DFT results

We ran SevenNet-l3i5 (machine-learned potential) on Heusler CrFe$_{2}$Al and found that its V/N is 11.4 Å³ per atom. We ran rSCAN on hcp ruthenium (P6$_{3}$/mmc, no. 194) (under 8 GPa pressure) and found that its V/N is 13.2 Å³ per atom. Measurements on Ru (P63/mmc) at ambient pressure find a volume of 13.55 Å³/atom (diffraction). We ran MACE-MPA-0 (machine-learned potential) on CaGa$_{2}$ (P6$_{3}$/mmc, no. 194) and found that its V/N is 21.2 Å³ per atom. We ran PET-OMAD-S (machine-learned potential) on Al$_{3}$As$_{2}$Sb (I-4m2, no. 119) (+1% biaxial strain parallel to (001)) and found that its V/N is 25.1 Å³ per atom.